First-principles data

Crystal & Space group & System & Functional & Volume [Å³/atom] & observed \\
\hline
ordered Ge$_{0.25}$Si$_{0.75}$C & Pmm2, orthorhombic & (001) plane strained biaxially by -2% & rev-vdW-DF2 & 10.9 & - \\
TiSnO$_4$ & Pmn2$_1$, orthorhombic & - & SevenNet-l3i5 (machine-learned potential) & 11.7 & - \\
ordered MgS$_{0.5}$Te$_{0.5}$ & R3m, rhombohedral & - & GGA-PBEsol & 27.5 & - \\
distrontium rhodate (Sr$_2$RhO$_4$) & I4/mmm, tetragonal & P = 6 GPa & SevenNet-0 (machine-learned potential) & 13.6 & - \\
Zn2Hg2Se3Te & Pm & -2.4% uniaxial strain along [100] & GGA-PBEsol & 26.6 & - \\
HfNb5N6 & R32 & - & PET-MAD-S 1.6 (machine-learned potential) & 10.8 & - \\
Ni$_4$ZrCe & F$\bar{4}$3m, cubic & +1% [111] uniaxial strain & GGA-PBEsol & 14.2 & - \\
palladium (Pd) & Fm$\bar{3}$m, cubic & - & optB88-vdW & 15.5 & volume 14.71 Å³/atom (diffraction) \\
CoHfAs & Pnma, orthorhombic & - & GGA-PBE & 14.9 & - \\
NbTi$_2$HfN$_4$ & Pmm2, orthorhombic & P = 6 GPa & GGA-PBE & 10.3 & - \\
zinc-blende ZnSe & F-43m & - & GGA-PBE & 23.6 & volume 22.76 Å³/atom (diffraction) \\
GeZr$_2$O$_6$ & C2, monoclinic & +0.5% [001] uniaxial strain & GGA-PBE & 21.5 & - \\
rock-salt hafnium nitride & - & - & AM05 & 11.3 & volume 11.53 Å³/atom (diffraction) \\
rhombohedral Zn2AsBr & R3m, No. 160 & uniaxial strain ε = +2.25% along [11-20] & vdW-DF & 28.9 & - \\
Ba3Zr2S7 & I4/mmm & -2.4% biaxial strain in the (001) plane & PET-MAD-S 1.6 (machine-learned potential) & 26.0 & unstrained Ba3Zr2S7 (I4/mmm): volume 26.55 Å³/atom (295 K, diffraction) \\
NiFe$_3$B$_2$ & Cmcm, orthorhombic & (001) plane strained biaxially by +1% & GGA-PBEsol & 8.7 & - \\
B20 cobalt monosilicide & P2$_1$3, cubic & - & GGA-PBE & 10.8 & - \\
copper(I) iodide (CuI) & P4/nmm, tetragonal & -1% [110] uniaxial strain & PET-OMAD-S+D3(BJ) (machine-learned potential) & 23.1 & unstrained CuI (F-43m): volume 27.74 Å³/atom (diffraction) \\
ordered Hf$_{0.5}$Zr$_{0.5}$MoSi & Pmc2$_1$, orthorhombic & (001) plane strained biaxially by -1.6% & GGA-PBEsol & 16.0 & - \\
AgCuHgI4 & P222 & - & GFN1-xTB (tight binding) & 36.3 & - \\
Zn2Sn3O8 & P63mc & -2% biaxial strain in the (0001) plane & SevenNet-0 (machine-learned potential) & 12.5 & - \\
B3 aluminum arsenide & - & - & GGA-PBE & 23.6 & volume 22.67 Å³/atom (diffraction) \\
LaB6 & Pm-3m & - & DFT-LDA & 9.9 & volume 10.26 Å³/atom (diffraction) \\
mercury indium selenide (HgIn$_2$Se$_4$) & I$\bar{4}$, tetragonal & - & r²SCAN & 29.5 & volume 28.00 Å³/atom (diffraction) \\